ErCoC$_2$ (erbium cobalt carbide) (space group Amm2) by r2SCAN meta-GGA (remark: metallic, and in good metals electrons carry most of the heat) -> Wiedemann–Franz electronic thermal conductivity at 300 K 14 W/(m·K), bulk/shear modulus ratio 1.75, longitudinal elastic wave velocity (v$_l$) 6.06 km/s, speed of sound (transverse waves) 3.45 km/s, mean sound velocity v$_m$ 3.84 km/s, Debye temperature T$_D$ 505 K, minimum lattice thermal conductivity 1.4 W/(m·K)
Ta-Nb-Co compound TaNbCo (space group Fmmm) by r2SCAN meta-GGA (remark: metallic, and in good metals electrons carry most of the heat) -> Wiedemann–Franz electronic thermal conductivity at 300 K 15 W/(m·K), bulk/shear modulus ratio 3.04, longitudinal elastic wave velocity (v$_l$) 5.17 km/s, speed of sound (transverse waves) 2.47 km/s, mean sound velocity v$_m$ 2.78 km/s, Debye temperature T$_D$ 333 K, minimum lattice thermal conductivity 0.91 W/(m·K)
Pd-Au-In compound PdAuIn$_2$ (space group P-3m1) by r2SCAN meta-GGA (remark: metallic, and in good metals electrons carry most of the heat) -> Wiedemann–Franz electronic thermal conductivity at 300 K 83 W/(m·K), bulk/shear modulus ratio 7.32, longitudinal elastic wave velocity (v$_l$) 3.28 km/s, speed of sound (transverse waves) 1.12 km/s, mean sound velocity v$_m$ 1.27 km/s, Debye temperature T$_D$ 136 K, minimum lattice thermal conductivity 0.40 W/(m·K)
Rh2PdZn3 (space group P4/mmm) by r2SCAN meta-GGA (remark: metallic, and in good metals electrons carry most of the heat) -> Wiedemann–Franz estimate of the electron thermal conductivity in PBEsol at 300 K 140 W/(m·K), bulk/shear modulus ratio 2.40, longitudinal elastic wave velocity (v$_l$) 5.23 km/s, speed of sound (transverse waves) 2.71 km/s, mean sound velocity v$_m$ 3.03 km/s, Debye temperature T$_D$ 379 K, minimum lattice thermal conductivity 1.0 W/(m·K)
Li2AuIn (space group F-43m) by r2SCAN meta-GGA (remark: metallic, and in good metals electrons carry most of the heat) -> Wiedemann–Franz electronic thermal conductivity at 300 K 80 W/(m·K), bulk/shear modulus ratio 2.75, longitudinal elastic wave velocity (v$_l$) 3.40 km/s, speed of sound (transverse waves) 1.68 km/s, mean sound velocity v$_m$ 1.89 km/s, Debye temperature T$_D$ 218 K, minimum lattice thermal conductivity 0.57 W/(m·K)
Ge$_2$LaNiSi (space group I4mm) by r2SCAN meta-GGA (remark: metallic, and in good metals electrons carry most of the heat) -> Wiedemann–Franz electronic thermal conductivity at 300 K 54 W/(m·K), bulk/shear modulus ratio 1.79, longitudinal elastic wave velocity (v$_l$) 5.19 km/s, speed of sound (transverse waves) 2.93 km/s, mean sound velocity v$_m$ 3.26 km/s, Debye temperature T$_D$ 370 K, minimum lattice thermal conductivity 0.89 W/(m·K)
Mg-Zr-Rh compound Mg$_3$ZrRh$_4$ (space group P4/mmm) by r2SCAN meta-GGA (remark: metallic, and in good metals electrons carry most of the heat) -> Wiedemann–Franz electronic thermal conductivity at 300 K 120 W/(m·K), bulk/shear modulus ratio 2.00, longitudinal elastic wave velocity (v$_l$) 5.53 km/s, speed of sound (transverse waves) 3.03 km/s, mean sound velocity v$_m$ 3.38 km/s, Debye temperature T$_D$ 404 K, minimum lattice thermal conductivity 1.0 W/(m·K)
CrB-type NdPt by r2SCAN meta-GGA (remark: metallic, and in good metals electrons carry most of the heat) -> Wiedemann–Franz electronic thermal conductivity at 300 K 50 W/(m·K), bulk/shear modulus ratio 3.13, longitudinal elastic wave velocity (v$_l$) 3.49 km/s, speed of sound (transverse waves) 1.65 km/s, mean sound velocity v$_m$ 1.86 km/s, Debye temperature T$_D$ 192 K, minimum lattice thermal conductivity 0.45 W/(m·K)
BaSrPtSi (space group R3m) by r2SCAN+rVV10 (remark: metallic, and in good metals electrons carry most of the heat) -> electronic thermal conductivity at 300 K from the Wiedemann–Franz law (r2SCAN) 9.7 W/(m·K), bulk/shear modulus ratio 2.70, longitudinal elastic wave velocity (v$_l$) 2.44 km/s, speed of sound (transverse waves) 1.22 km/s, mean sound velocity v$_m$ 1.36 km/s, Debye temperature T$_D$ 125 K, minimum lattice thermal conductivity 0.26 W/(m·K)
Ba-Ni-Zn compound BaNiZn$_2$ (space group Cmcm) by r2SCAN meta-GGA (remark: metallic, and in good metals electrons carry most of the heat) -> Wiedemann–Franz electronic thermal conductivity at 300 K 25 W/(m·K), bulk/shear modulus ratio 2.04, longitudinal elastic wave velocity (v$_l$) 3.63 km/s, speed of sound (transverse waves) 1.98 km/s, mean sound velocity v$_m$ 2.21 km/s, Debye temperature T$_D$ 236 K, minimum lattice thermal conductivity 0.55 W/(m·K)
ordered Sr$_{0.5}$Ca$_{0.5}$Cu (space group Amm2) by r2SCAN meta-GGA (remark: metallic, and in good metals electrons carry most of the heat) -> Wiedemann–Franz electronic thermal conductivity at 300 K 53 W/(m·K), bulk/shear modulus ratio 1.90, longitudinal elastic wave velocity (v$_l$) 3.68 km/s, speed of sound (transverse waves) 2.05 km/s, mean sound velocity v$_m$ 2.28 km/s, Debye temperature T$_D$ 229 K, minimum lattice thermal conductivity 0.49 W/(m·K)
Y-Cu-Zn-Al compound Y$_4$CuZn$_2$Al (space group R-3m) by r2SCAN meta-GGA (remark: metallic, and in good metals electrons carry most of the heat) -> Wiedemann–Franz electronic thermal conductivity at 300 K 13 W/(m·K), bulk/shear modulus ratio 1.83, longitudinal elastic wave velocity (v$_l$) 4.66 km/s, speed of sound (transverse waves) 2.62 km/s, mean sound velocity v$_m$ 2.91 km/s, Debye temperature T$_D$ 307 K, minimum lattice thermal conductivity 0.69 W/(m·K)
C$_2$PSiZr$_4$ (space group P-6m2) by r2SCAN meta-GGA (remark: metallic, and in good metals electrons carry most of the heat) -> Wiedemann–Franz electronic thermal conductivity at 300 K 16 W/(m·K), bulk/shear modulus ratio 1.48, longitudinal elastic wave velocity (v$_l$) 7.39 km/s, speed of sound (transverse waves) 4.41 km/s, mean sound velocity v$_m$ 4.88 km/s, Debye temperature T$_D$ 576 K, minimum lattice thermal conductivity 1.4 W/(m·K)
GdRu2Ge2 (space group I4/mmm) by r2SCAN meta-GGA (remark: metallic, and in good metals electrons carry most of the heat) -> Wiedemann–Franz estimate of the electron thermal conductivity in PBEsol at 300 K 33 W/(m·K), bulk/shear modulus ratio 2.13, longitudinal elastic wave velocity (v$_l$) 4.97 km/s, speed of sound (transverse waves) 2.67 km/s, mean sound velocity v$_m$ 2.98 km/s, Debye temperature T$_D$ 340 K, minimum lattice thermal conductivity 0.84 W/(m·K)
Ti-Rh-Al compound TiRhAl$_5$ (space group P4/mmm) by r2SCAN meta-GGA (remark: metallic, and in good metals electrons carry most of the heat) -> Wiedemann–Franz electronic thermal conductivity at 300 K 50 W/(m·K), bulk/shear modulus ratio 1.70, longitudinal elastic wave velocity (v$_l$) 7.23 km/s, speed of sound (transverse waves) 4.15 km/s, mean sound velocity v$_m$ 4.61 km/s, Debye temperature T$_D$ 545 K, minimum lattice thermal conductivity 1.4 W/(m·K)
LaPdGa5 (space group P4/mmm) by r2SCAN meta-GGA (remark: metallic, and in good metals electrons carry most of the heat) -> Wiedemann–Franz estimate of the electron thermal conductivity in PBEsol at 300 K 29 W/(m·K), bulk/shear modulus ratio 1.83, longitudinal elastic wave velocity (v$_l$) 4.37 km/s, speed of sound (transverse waves) 2.46 km/s, mean sound velocity v$_m$ 2.74 km/s, Debye temperature T$_D$ 301 K, minimum lattice thermal conductivity 0.70 W/(m·K)
ZrTaSi (zirconium tantalum silicide) (space group I4/mmm) by r2SCAN meta-GGA (remark: metallic, and in good metals electrons carry most of the heat) -> Wiedemann–Franz electronic thermal conductivity at 300 K 40 W/(m·K), bulk/shear modulus ratio 2.19, longitudinal elastic wave velocity (v$_l$) 5.33 km/s, speed of sound (transverse waves) 2.84 km/s, mean sound velocity v$_m$ 3.17 km/s, Debye temperature T$_D$ 359 K, minimum lattice thermal conductivity 0.89 W/(m·K)
SrPtP (strontium platinum phosphide) (space group P-6m2) by r2SCAN meta-GGA (remark: metallic, and in good metals electrons carry most of the heat) -> Wiedemann–Franz electronic thermal conductivity at 300 K 26 W/(m·K), bulk/shear modulus ratio 2.28, longitudinal elastic wave velocity (v$_l$) 4.33 km/s, speed of sound (transverse waves) 2.28 km/s, mean sound velocity v$_m$ 2.55 km/s, Debye temperature T$_D$ 271 K, minimum lattice thermal conductivity 0.63 W/(m·K)
Ti4Ga3Al (space group Pmmm) by r2SCAN meta-GGA (remark: metallic, and in good metals electrons carry most of the heat) -> Wiedemann–Franz electronic thermal conductivity at 300 K 45 W/(m·K), bulk/shear modulus ratio 1.57, longitudinal elastic wave velocity (v$_l$) 6.41 km/s, speed of sound (transverse waves) 3.77 km/s, mean sound velocity v$_m$ 4.17 km/s, Debye temperature T$_D$ 498 K, minimum lattice thermal conductivity 1.2 W/(m·K)
Cu-Ag-Au compound CuAgAu$_2$ (space group P4/mmm) by r2SCAN meta-GGA (remark: metallic, and in good metals electrons carry most of the heat) -> Wiedemann–Franz electronic thermal conductivity at 300 K 250 W/(m·K), bulk/shear modulus ratio 4.96, longitudinal elastic wave velocity (v$_l$) 3.47 km/s, speed of sound (transverse waves) 1.38 km/s, mean sound velocity v$_m$ 1.57 km/s, Debye temperature T$_D$ 185 K, minimum lattice thermal conductivity 0.55 W/(m·K)
MgZrSb (space group P4/nmm) by r2SCAN meta-GGA (remark: metallic, and in good metals electrons carry most of the heat) -> Wiedemann–Franz electronic thermal conductivity at 300 K 49 W/(m·K), bulk/shear modulus ratio 1.73, longitudinal elastic wave velocity (v$_l$) 4.84 km/s, speed of sound (transverse waves) 2.77 km/s, mean sound velocity v$_m$ 3.07 km/s, Debye temperature T$_D$ 321 K, minimum lattice thermal conductivity 0.71 W/(m·K)
ZrTa$_2$AlC$_2$ (zirconium tantalum aluminum carbide) (space group P6$_3$/mmc) by r2SCAN meta-GGA (remark: metallic, and in good metals electrons carry most of the heat) -> Wiedemann–Franz electronic thermal conductivity at 300 K 38 W/(m·K), bulk/shear modulus ratio 1.41, longitudinal elastic wave velocity (v$_l$) 6.37 km/s, speed of sound (transverse waves) 3.85 km/s, mean sound velocity v$_m$ 4.26 km/s, Debye temperature T$_D$ 527 K, minimum lattice thermal conductivity 1.4 W/(m·K)
Ba-Mg-Au-Ga compound BaMgAu$_2$Ga (space group I-4m2) by r2SCAN meta-GGA (remark: metallic, and in good metals electrons carry most of the heat) -> Wiedemann–Franz electronic thermal conductivity at 300 K 25 W/(m·K), bulk/shear modulus ratio 3.73, longitudinal elastic wave velocity (v$_l$) 2.96 km/s, speed of sound (transverse waves) 1.32 km/s, mean sound velocity v$_m$ 1.49 km/s, Debye temperature T$_D$ 153 K, minimum lattice thermal conductivity 0.37 W/(m·K)
Y-Mg-In compound Y$_3$Mg$_2$In (space group P-3m1) by r2SCAN meta-GGA (remark: metallic, and in good metals electrons carry most of the heat) -> Wiedemann–Franz electronic thermal conductivity at 300 K 16 W/(m·K), bulk/shear modulus ratio 1.62, longitudinal elastic wave velocity (v$_l$) 4.60 km/s, speed of sound (transverse waves) 2.68 km/s, mean sound velocity v$_m$ 2.97 km/s, Debye temperature T$_D$ 295 K, minimum lattice thermal conductivity 0.62 W/(m·K)
Zn-Al compound ZnAl$_4$ (space group R-3m) by r2SCAN meta-GGA (remark: metallic, and in good metals electrons carry most of the heat) -> Wiedemann–Franz electronic thermal conductivity at 300 K 220 W/(m·K), bulk/shear modulus ratio 2.50, longitudinal elastic wave velocity (v$_l$) 6.20 km/s, speed of sound (transverse waves) 3.17 km/s, mean sound velocity v$_m$ 3.55 km/s, Debye temperature T$_D$ 422 K, minimum lattice thermal conductivity 1.1 W/(m·K)
PtSnSi (platinum tin silicide) (space group R-3m) by r2SCAN meta-GGA (remark: metallic, and in good metals electrons carry most of the heat) -> Wiedemann–Franz electronic thermal conductivity at 300 K 45 W/(m·K), bulk/shear modulus ratio 3.33, longitudinal elastic wave velocity (v$_l$) 3.58 km/s, speed of sound (transverse waves) 1.66 km/s, mean sound velocity v$_m$ 1.87 km/s, Debye temperature T$_D$ 206 K, minimum lattice thermal conductivity 0.52 W/(m·K)
Ni-Au-In compound NiAuIn (space group Imma) by r2SCAN meta-GGA (remark: metallic, and in good metals electrons carry most of the heat) -> Wiedemann–Franz estimate of the electron thermal conductivity in PBEsol at 300 K 22 W/(m·K), bulk/shear modulus ratio 2.31, longitudinal elastic wave velocity (v$_l$) 4.01 km/s, speed of sound (transverse waves) 2.10 km/s, mean sound velocity v$_m$ 2.35 km/s, Debye temperature T$_D$ 265 K, minimum lattice thermal conductivity 0.66 W/(m·K)
Co (space group P4$_1$32) by r2SCAN meta-GGA (remark: metallic, and in good metals electrons carry most of the heat) -> Wiedemann–Franz estimate of the electron thermal conductivity in PBEsol at 300 K 160 W/(m·K), bulk/shear modulus ratio 2.96, longitudinal elastic wave velocity (v$_l$) 5.96 km/s, speed of sound (transverse waves) 2.87 km/s, mean sound velocity v$_m$ 3.23 km/s, Debye temperature T$_D$ 434 K, minimum lattice thermal conductivity 1.3 W/(m·K) [measured: Co (P63/mmc): longitudinal speed of sound 5.827 km/s (298 K), transverse speed of sound 3.1 km/s (293 K), Debye temperature 440 K (calorimetric, Debye fit near T = 0.3 theta)]
Ti4SiC2As (space group P-6m2) by r2SCAN meta-GGA (remark: metallic, and in good metals electrons carry most of the heat) -> Wiedemann–Franz electronic thermal conductivity at 300 K 26 W/(m·K), bulk/shear modulus ratio 1.51, longitudinal elastic wave velocity (v$_l$) 8.08 km/s, speed of sound (transverse waves) 4.79 km/s, mean sound velocity v$_m$ 5.30 km/s, Debye temperature T$_D$ 670 K, minimum lattice thermal conductivity 1.8 W/(m·K)
Mo2GaC (space group P-6m2) by r2SCAN meta-GGA (remark: metallic, and in good metals electrons carry most of the heat) -> Wiedemann–Franz electronic thermal conductivity at 300 K 24 W/(m·K), bulk/shear modulus ratio 1.89, longitudinal elastic wave velocity (v$_l$) 6.63 km/s, speed of sound (transverse waves) 3.69 km/s, mean sound velocity v$_m$ 4.11 km/s, Debye temperature T$_D$ 520 K, minimum lattice thermal conductivity 1.4 W/(m·K)
Ta$_2$FeB$_2$ (tantalum iron boride) (space group P4/mbm) by r2SCAN meta-GGA (remark: metallic, and in good metals electrons carry most of the heat) -> Wiedemann–Franz estimate of the electron thermal conductivity in PBEsol at 300 K 22 W/(m·K), bulk/shear modulus ratio 1.49, longitudinal elastic wave velocity (v$_l$) 6.31 km/s, speed of sound (transverse waves) 3.75 km/s, mean sound velocity v$_m$ 4.15 km/s, Debye temperature T$_D$ 552 K, minimum lattice thermal conductivity 1.5 W/(m·K)
NaPt$_3$B (sodium platinum boride) (space group P6/mmm) by r2SCAN meta-GGA (remark: metallic, and in good metals electrons carry most of the heat) -> Wiedemann–Franz electronic thermal conductivity at 300 K 92 W/(m·K), bulk/shear modulus ratio 4.16, longitudinal elastic wave velocity (v$_l$) 4.06 km/s, speed of sound (transverse waves) 1.73 km/s, mean sound velocity v$_m$ 1.96 km/s, Debye temperature T$_D$ 237 K, minimum lattice thermal conductivity 0.69 W/(m·K)